Simulation summary

PET-OMat-S (machine-learned potential) run on LaNiGa₂ (Cmmm) finished: V/N = 20.0 Å³/atom
SevenNet-l3i5+D3(BJ) (machine-learned potential) run on CdGeCl₆ (R3) finished: V/N = 25.1 Å³/atom
PBEsol run on Ba₂ZnO₃ (C2/c) finished: V/N = 17.0 Å³/atom; vs observed: volume = 17.36 Å³/atom (diffraction)
SevenNet-l3i5 (machine-learned potential) run on Sc₃MgC (Pm3̄m) finished: V/N = 19.3 Å³/atom
PBE+D3(BJ) run on In₂GaSe₂S (Cm) finished: V/N = 26.7 Å³/atom
PET-OMAD-S (machine-learned potential) run on Ca₄SiI₃Br (P4̄3m) finished: V/N = 39.4 Å³/atom
MACE-MPA-0 (machine-learned potential) run on In₂CuIrSn₂ (R3̄m) finished: V/N = 22.3 Å³/atom
rVV10 run on GeBiSbS₄ (R3m) finished: V/N = 24.6 Å³/atom
PBEsol run on MnFeCo (Fmm2) finished: V/N = 10.7 Å³/atom
PET-MAD-S 1.6 (machine-learned potential) run on TiTaSi4 (P21/m) finished: V/N = 14.3 Å³/atom
PBE run on B₂SbP (P4̄m2) finished: V/N = 14.8 Å³/atom
PBEsol run on TaAs (I41md) finished: V/N = 17.1 Å³/atom
PBE+D3(BJ) run on SrCaPbSnO₆ (Cm) finished: V/N = 14.0 Å³/atom
SevenNet-l3i5 (machine-learned potential) run on niobium(IV) sulfide (NbS₂) (P4₂/mnm) finished: V/N = 20.6 Å³/atom
PBE run on rock-salt AlAs (Fm-3m) finished: V/N = 18.7 Å³/atom; vs observed: AlAs (F-43m): volume = 22.67 Å³/atom (diffraction)
PBE run on InGaS₃ (Cm) finished: V/N = 25.2 Å³/atom
MEAM (force field) run on Mn₂CoNi (P4/mmm) (remark: doubtful: it relaxed to a cell whose proportions differ from the given one's by over 8%) finished: V/N = 11.5 Å³/atom
SevenNet-l3i5 (machine-learned potential) run on ordered AlP₀.₅Sb₀.₁₂₅As₀.₃₇₅ (R3m) finished: V/N = 22.8 Å³/atom
PBE run on monoclinic AlGaO₃ finished: V/N = 10.2 Å³/atom
PBE run on MgCd3O4 (Cm) finished: V/N = 15.6 Å³/atom
LDA run on Ca₃MgF₈ (Pm3̄m) finished: V/N = 11.9 Å³/atom
r2SCAN run on TaFe (Pm3̄m) finished: V/N = 14.5 Å³/atom
PBEsol run on ordered Hf₀.₅Zr₀.₅O₂ (Pmmm) finished: V/N = 12.5 Å³/atom
PBE run on Mg2PBr (R3m) finished: V/N = 28.3 Å³/atom